r²SCAN+rVV10 predicts that AuFrBr3 (No. 139) has an average electron effective mass of 0.20 m₀.
DFT-r2SCAN gives YFeNi4 (P-6m2) a net magnetization of 0.63 T and a spin polarization at the Fermi level of -54 %. In experiments on YFeNi4 (alloy, P6/mmm), the saturation moment per atom is 0.6667 μB (4 K, magnetometry up to 21 kOe).